Simulation summary

Calculations on the reaction Hf(OtBu)4 → C16H35HfO4* + H* (by C-H scission; Hf(OtBu)4 = tetrakis(tert-butoxo)hafnium) at a full inhibitor layer of butanethiol (bound by BuSH → C4H9S* + ½ H2; 6.1 per nm²), less one molecule per cell, on bare Cu(111) (1.48 nm² cell, gas at 10 Pa) with transition-state theory on optB88-vdW//r2SCAN+rVV10 (remark: not checked against measurements; a surface atom is drawn up, over an unknown barrier; an unconfirmed saddle; with estimated vibrations) yield an Arrhenius Ea of the reaction from the adsorbed state at 250 °C of 2.21 eV, a log10 of the rate constant from the adsorbed state in s⁻¹ at 250 °C of -9.7, a log10 kr (reverse reaction, kr in s⁻¹) at 250 °C of 6.9 and a log10 of the reaction probability at 250 °C of -19.8.
With harmonic transition-state theory on rev-vdW-DF2, we obtain for the reaction CH3N(CH2)CH3* → CH3N(CH2)CH2* + H* on Al-terminated RuAl(100) (remark: this method missed its lab check on barriers) a log10 of the forward rate constant in s⁻¹ at 200 °C of -0.4, a log10 of the forward rate constant in s⁻¹ at 300 °C of 1.8, a log10 of the forward rate constant in s⁻¹ at 400 °C of 3.4 and a base-10 logarithm of the per-site reverse rate constant in s⁻¹ at 300 °C and unit coverages of 2.3.
Calculations on the gas-phase dissociation BMe(NH2)2 → B(NH2)2 + CH3 with r2SCAN-D4//ωB97X-D3(BJ) (remark: not checked against measurements) yield a bond dissociation energy (BDE) at 0 K of 4.10 eV.
With r2SCAN, we obtain for a Zn atom (bonded to 4 O; 3.93 Å from the defect) at an O vacancy (charge 0; the missing O was bonded to 1 In and 3 Zn; nearest metals In at 1.5 Å, Zn at 2.0 Å, Zn at 2.1 Å, Zn at 2.2 Å and Ga at 3.9 Å) in InGaZnO4 in the amorphous phase (remark: such values missed their lab check; a learned potential made the glass) a ⁶⁷Zn quadrupolar coupling constant C_Q of 14.9 MHz and an electric-field-gradient (EFG) asymmetry η of 0.75.
Calculations on gaseous MnCp(C2Me2)(CO)2 (C2Me2: 2-butyne) with ωB97M-V//PBE0-D3(BJ) yield a spin multiplicity of the lowest-energy spin state of 1.
Calculations on the Ga_{Si} defect in beta-trisilicon tetranitride (charge -1, no free-carrier scattering, 1e20 defects/cm³, averaged over directions) with PBEsol (partly with r2SCAN force constants) + T-matrix and Boltzmann transport (remark: the same calculation in r2SCAN missed its lab check on dopants that give free carriers; the defect's scattering is probably a little low; this method makes the pure crystal's conductivity far too high) yield a κL (300 K, boundary MFP 20 nm) of 16.7 W/m·K, a κL (300 K, boundary MFP 100 nm) of 31.1 W/m·K and a κL (300 K, boundary MFP 1000 nm) of 52.4 W/m·K.
With CCSD(T)//ωB97X-D3(BJ), we obtain for the SiF3SiF2 + F⁺ + 2e⁻ channel in the electron ionization of gas-phase Si2F6 (parent molecule: hexafluorodisilane) (remark: not checked against measurements) a thermodynamic energy threshold E_thr at 0 K of 24.23 eV.
With transition-state theory on ωB97M-V//r2SCAN+rVV10, we obtain for dimethylbis(methylcyclopentadienyl)hafnium adsorbed on amorphous HfO2 with 6.7 OH/nm² (1.19 nm² cell, gas at 10 Pa) (remark: not checked against measurements; crowded by its periodic images; one patch of a glass that a learned potential made) a log10 of the equilibrium fractional coverage by the intact molecule at 250 °C, ignoring reactions of -0.3.
With r2SCAN on r2SCAN+rVV10 geometries, we obtain for the reaction Si-O + HF → Si-F + H-O of one molecule with one Si-O bond in a-SiOCN (11 at.% H, Si40O40N18C10H14 supercell) (at one 1.65 Å bond picked for a low transition state, with the attacked Si bonded to 1 O, 2 N and 1 C, and the leaving O to 2 Si at an angle of 121° to the bond) (remark: not checked against measurements; the glass is a bond-switching model) an energy of the pre-reaction complex relative to the gas-phase molecule and the bare glass of -0.49 eV.
With r2SCAN+rVV10, we obtain for the reaction O-[C3H9Si]* + HfCp2Cl2 → O-Hf(C5H5)2Cl* + [C3H9Si]Cl (HfCp2Cl2 = dichlorobis(cyclopentadienyl)hafnium) at a full inhibitor layer of (dimethylamino)trimethylsilane (bound by SiMe3(NMe2) + H* → SiC3H9* + C2H7N; 2.8 per nm²) on amorphous SiO2 with 4.1 OH/nm² (1.45 nm² cell) (remark: not checked against measurements; one patch of a glass that a learned potential made; the slab has a lower form) a reaction energy before product desorption, relative to the separated reactants of 0.31 eV and an E(separated products) − E(separated reactants) of 0.32 eV.
With HSE06 ΔSCF on r2SCAN+rVV10 geometries, we obtain for a surface N atom (bonded to 2 H and Al; accepting 3 H bonds from N, donating 2 H bonds to N; level with the surface's top heavy atom; one of 9 alike) of AlN(0001) with NH3 adsorbed on a quarter of the first-layer Al atoms and NH2 on all the others (remark: its lab check passed, but had no case like this; the slab has an unscreened polarization field; the slab's own field lowers the top's lines by roughly 0.55 eV against the substrate's) a binding energy offset of the nitrogen 1s photoemission peak from the substrate's own peak of 0.72 eV.
With PBEsol, we obtain for the band of the Si-H stretch of SiH bonded to two Ge and Si (one mode per cell) at the reacting site after the step SiH4(g) → SiH3* + H* (at the two atoms of one dimer (bare Si and bare Si)) on clean Si0.25Ge0.75(001)-2×1 (2.5 nm² cell) (remark: not checked against measurements; the product may have lower forms) a surface-normal component of the infrared intensity per cell of 10 km/mol.
Calculations on a freestanding [2-1-10]-oriented nanowire, 0.94 nm in diameter, of Ru (ruthenium metal) (P6_3/mmc, hexagonal) (14 atoms per repeat, 300 K, current along the wire) with r2SCAN (remark: not checked against measurements; magnetic here, unlike the bulk, perhaps spuriously; functionals differ widely on its moments; its moments gain little, and may vanish with more k-points) yield a ballistic Landauer conductance of 14.1 G₀, a ballistic conductance per unit cross-sectional area of 1.56 ×10¹⁵ S/m², a ballistic conductance per unit area normalised by its bulk value of 1.07, a conductivity relative to bulk at the same constant relaxation time of 0.688 and a majority-spin fraction of the ballistic conductance of 48 %.
With BEEF-vdW on rev-vdW-DF2 geometries, we obtain for an ordered monolayer of the aminosilane C8H21NSi (O-H* + R-SiMe2(NMe2) → O-SiMe2R* + HNMe2, R = butyl) on α-Al2O3(0001) hydroxylated to 15.3 bridge-bonded OH per nm² (2.56 molecules per nm², 2 per cell) (remark: not checked against measurements) an energy of reaction per attached molecule starting from the unfunctionalised substrate and the gas (negative if downhill) of -0.32 eV.
With transition-state theory on optB88-vdW//r2SCAN+rVV10 (no better than guessing on published processes), we obtain for the initial uptake of dicarbonyl(methylcyclopentadienyl)(nitrosyl)molybdenum with no inhibitor on clean TiN(100) versus amorphous SiO2 with a surface OH density of 4.1 per nm² (precursor at 10 Pa) (remark: r2SCAN+rVV10 missed its lab check on sticking probabilities; first steps on ideal surfaces, not a film's selectivity; one patch of a glass that a learned potential made; the limits are for a further step that takes 1 s or no time; the slab has a lower form; this approach missed its lab check on selectivity; uptake on TiN(100) may be too high) a lower limit of log10 of the uptake rate on TiN(100) over that on SiO2 at 150 °C of 0.0 and an upper bound on log10(r_TiN(100)/r_SiO2) at 150 °C of 11.1.
With r2SCAN, we obtain for a Si dangling bond (backed by two N and one O) with added NH2 near the interface of Si4O5N2 on Si(001) (1.9 Å into the amorphous Si4O5N2 from interface 1) (remark: one site in one model; shallow levels aren't counted; a lower structure may be missing) a charge state of lowest formation energy over the whole Si band gap of 0.00 e.
With r2SCAN+rVV10, we obtain for Sn6 cluster on W(110) (lowest flat-lying form) a smallest Sn-Sn separation within the cluster of 3.03 Å, a nearest-neighbour distance to surface W of 2.77 Å, a cluster net charge from Bader analysis of -0.08 e, a ms of the cluster (Hirshfeld, net) of 0.0 Bohr magnetons and an adhesion energy of the cluster to the support, without cluster relaxation energy (positive = attractive) of 18.45 eV.
With PBE0-D3(BJ)/SMD//B3LYP-D4, we obtain for the reaction H2O2 + GeF3(SiH3) → H2O + GeF3(OSiH3) in aqueous solution (undissociated molecules at 1 mol/L in pure water, no explicit solvent) (remark: checked against only a few measurements) a free energy of reaction ΔGr (T = 25 °C) of -384.4 kJ/mol.
Calculations on Li2RhAl (F-43m, cubic) with PBEsol yield an a-axis lattice constant of 5.937 Å. In the lab, Li2RhAl (F-43m) shows a = 6.011 Å (diffraction).
With HSE06 on r2SCAN geometries, we obtain for an O atom (bonded to 4 Zn at 1.95 to 2.10 Å) in amorphous phase of In-Ga-Zn-O with 5:1:6 cation stoichiometry (defect-free, quenched sample 3) (remark: such values missed their lab check; a learned potential made the glass) a ¹⁷O QCC (C_Q) of 1.39 MHz.
Calculations on the K_{Mg} defect in rock-salt magnesia (charge -1, no free-carrier scattering, 1e20 defects/cm³) with HSE06 (partly with r2SCAN force constants) + T-matrix and Boltzmann transport (remark: the same calculation in r2SCAN missed its lab check on dopants that give free carriers) yield a mean rate of pure mass-difference scattering of phonons by defects at 2 THz of 0.037 ns⁻¹, a mean rate of pure mass-difference scattering of phonons by defects at 3 THz of 0.22 ns⁻¹, a mean rate of pure mass-difference scattering of phonons by defects at 4 THz of 0.91 ns⁻¹, a mean rate of pure mass-difference scattering of phonons by defects at 6 THz of 12 ns⁻¹, a mean rate of pure mass-difference scattering of phonons by defects at 8 THz of 47 ns⁻¹ and a mean rate of pure mass-difference scattering of phonons by defects at 12 THz of 11 ns⁻¹.
Calculations on the Ge_{Nb} defect in B-niobia (C2/c, monoclinic) with HSE06 yield a shortest Ge–O bond length, q = +1 of 1.77 Å, a Ge off-site displacement, q = +1 of 0.21 Å, a shortest Ge–O bond length, q = 0 of 1.87 Å, a Ge off-site displacement, q = 0 of 0.25 Å, a shortest Ge–O bond length, q = -1 of 1.82 Å and a Ge off-site displacement, q = -1 of 0.16 Å.
Calculations on Si–N bond cleavage in the silicon nitride cluster model Si(NHSiH3)2F-NHSiH3 by HF with HCl in aqueous solution (3 further explicit waters, etchant at 1 mol/L, its parts already together, associative path) with ωB97M-V/C-PCM//B3LYP-D4 (remark: this method missed its lab check) yield a G_rel of the reactant complex (RC) at 25 °C, with the infinitely separated reactants set to zero of 13.2 kJ/mol, a free energy of the Si–F bond-forming transition state TS1 relative to the isolated reactants at 25 °C of 28.7 kJ/mol, a ΔG of the first intermediate (adduct) vs. separated reactants at 25 °C of -12.3 kJ/mol, a ΔG(separated reactants → TS2) at 25 °C (H transfer) of -9.9 kJ/mol, a Gibbs energy ΔG of the 2nd intermediate (addition complex) relative to the infinitely separated reactants at 25 °C of -32.9 kJ/mol and a Gibbs energy ΔG of transition state 3 (silicon–oxygen bond formation) at 25 °C with respect to the reactants at infinite separation of -18.5 kJ/mol.
With ωB97M-V//PBE0-D3(BJ) in PySCF, we obtain for the gas-phase reaction AlMe2(OiPr) + HF → AlMe2F + iPrOH (remark: not checked against measurements) a ΔH_rxn at 298 K of -51.0 kJ/mol.
With HSE06, we obtain for C on N's site in YAl3N4 (Cm) (an ordered alloy, on the 2a site with 2 Al + 2 Y neighbours at a mean 1.99 Å) (remark: this charge state isn't settled) a shortest C–N bond length, q = +4 of 1.18 Å, a C off-site displacement, q = +4 of 2.38 Å, a shortest C–N bond length, q = +3 of 1.18 Å, a C off-site displacement, q = +3 of 2.40 Å, a shortest C–N bond length, q = +2 of 1.46 Å and a C off-site displacement, q = +2 of 0.84 Å.
Calculations on RP-structured Ba3Ti2O7 ((001) film at 0% biaxial strain, space group Fmm2) with r2SCAN+rVV10 (remark: not checked against measurements) yield a mean distance between barium and its coordinating neighbours of 2.802 Å, a d_min of Ba bonds of 2.736 Å, an effective coordination number (ECN) of barium of 9.9, a maximum displacement of barium atoms from their ideal sites of 0.07 Å, a mean distance between titanium and its coordinating neighbours of 1.972 Å and a d_min of Ti bonds of 1.900 Å.
Calculations on the reaction TiBr4(g) + 3/2 SiH4(g) → TiSi(s) + 1/2 SiBr2(g) + 3/2 H2(g) + 3 HBr(g) with r2SCAN+rVV10//rev-vdW-DF2 (remark: this method missed its lab check, putting depositions too far uphill) yield a ΔEel for the reaction of 3.36 eV, a reaction free energy at 200 °C with each gas at 1 bar of 1.79 eV, a reaction free energy at 300 °C with each gas at 1 bar of 1.49 eV and a reaction free energy at 400 °C with each gas at 1 bar of 1.19 eV.
Calculations on the midpoint structure between the AbbA BccB and AbbA CaaC registries of R-stacked bilayer InSe (under a vertical pressure of 1 GPa, sites lettered from the bottom, anions in capitals) with r2SCAN+rVV10 (remark: not checked against measurements) yield an energy (enthalpy) relative to AbbA BccB stacking of 30.34 meV per unit cell and an interlayer spacing d (between the facing atomic planes) of 3.076 Å.
With B3LYP-D4/C-PCM, we obtain for the intermediate in the aqueous cleavage of the Ge-N bond of Ge(OH)3-NH2 (a cluster model of the oxidised surface of a nitride of Ge) by H3PO4 (3 further explicit waters, etchant at 1 mol/L, associative path; at this point: adduct) a Ge-N bond distance (bond to the leaving group) of 2.048 Å.
Calculations on the reaction Ga* + 3 F* + Hhfac(g) → Ga vacancy + GaF2(hfac)(g) + HF(g) at a top Ga atom (originally bonded to 6 F) on GaF3(01-12) (6-fold coordinated site) (2.01 nm² cell) with ωB97M-V//r2SCAN+rVV10 (remark: r2SCAN+rVV10 missed its lab check on which materials etch) yield a ΔE_overall per atom removed of 3.55 eV.
Calculations on P63mc ZnO containing 2.6×10²¹ cm⁻³ of Sc_Zn substitutional defects (6.25% of Zn sites) (periodic array of neutral dopants, at the undoped r2SCAN lattice, site symmetry 3m) with r2SCAN (remark: not checked against measurements) yield an interatomic distance from Sc averaged over its first nearest neighbors (1NN) of 1.988 Å, a distance from Sc to its closest neighboring atom of 1.987 Å, a d_max(Sc–NN) of 1.992 Å, a displacement of the Sc atom from its ideal lattice site of 0.05 Å and a mean bond distance between the atom to be replaced and its first neighbours in the perfect host crystal of 1.973 Å.
With BEEF-vdW on rescaled rev-vdW-DF2 geometries, we obtain for inward diffusion of O at the Si-terminated TaSi2(10-12) surface (1.0 O atoms/nm², from its most stable site up to 2.15 Å deep to that 2.15 to 4.3 Å deep) (remark: not checked against measurements) an overall ΔE‡ (no ZPE correction) of 0.80 eV.